cubic TaRb3Te4 (I-43m, #217) by GGA-PBEsol → volume 41.4 Å3/atom
rhombohedral Al3In2AsP4 (R3m, #160) by r²SCAN → elastic constant C13 41.15 GPa, elastic constant C33 155.5 GPa, elastic constant C44 36.36 GPa, Hill-averaged Poisson ratio 0.272, empirical Vickers hardness estimate 6.311 GPa, polycrystalline longitudinal elastic wave velocity v_l 6.019 km/s
orthorhombic SnCoRhBaSi (Imm2, #44) by GGA-PBEsol → density ρ 7.093 g/cm^3, mean NN distance 2.566 Å, length of lattice vector a 4.119 Å, b lattice parameter 4.134 Å, c-axis lattice parameter 12.26 Å, mean distance between the barium site and the 22 closest atoms 3.737 Å
weberite-type NbLa3O7 (Pnma, #62) by GGA-PBEsol → length of lattice vector a 7.709 Å, b lattice parameter 11.08 Å, c-axis lattice parameter 7.622 Å, density ρ 6.343 g/cm^3, mean NN distance 2.147 Å [experimental value: a = 7.747, b = 11.149, c = 7.611 Å (diffraction, on the paper's own axes)]
MoNi2Cu (I4/mmm), on the lattice of MoPd2Cu by r²SCAN → magnetic moment 0.32 μB/atom
Si3GeC4 (Cm), Cm order with 38% unlike pairs by r²SCAN → volume 10.7 Å3/atom
orthorhombic Pb6Sn2Se6TeS (Imm2, #44) by HSE06 → computed min. direct gap 0.281 eV
tetragonal CoFeNi2 (I-4m2, #119) by LDA → m_L (most magnetic element) 0.055 μ_B
tetragonal SrKSb (P4/nmm, #129) by TASK → absorption edge at α = 10 μm⁻¹ 3.446 eV, reflectance at 589 nm 14.56 %, refractive index at a wavelength of 589 nm 2.234, optical extinction coefficient at a wavelength of 589 nm 0.000, refractive index at a wavelength of 193 nm 1.250, optical extinction coefficient at a wavelength of 193 nm 1.455
Ga2Al3N5 (Imm2), +6.75% shear strain between [001] and [100] by HSE06 → computed min. direct gap 4.182 eV, strain energy E_s 27.67 meV per atom, shear stress 12.19 GPa [experimental value: Al0.6Ga0.4N (alloy, wurtzite, P63mc): band gap 4.72 eV (film, 295 K, optical transmission)]
orthorhombic Co3Ir (Imm2, #44) by r²SCAN → formation energy per atom 0.00 eV atom⁻¹
orthorhombic ZrSe3 (Cmcm, #63), at 4 GPa by LDA → D(E) averaged from about 0.2 eV below to about 0.2 eV above E_F 0.156 states/eV per atom
orthorhombic Hf2CuBiN4 (Cmcm, #63) by HISS → computed band gap 1.06 eV
orthorhombic Sr3Si2SnGe (Imm2, #44) by PET-OMat-S (machine-learned potential) → formation energy per atom -0.47 eV atom⁻¹
SrLuFe2O5 (P4/mmm) by WC → D(E) averaged from about 0.2 eV below to about 0.2 eV above E_F 0.437 states/eV per atom, degree of spin polarisation around E_F -40.35 %, largest local magnetic moment (spin contribution) 3.045 μ_B
monoclinic Zn3Ni7 (C2/m, #12), no spin by LDA → computed band gap 0.00 eV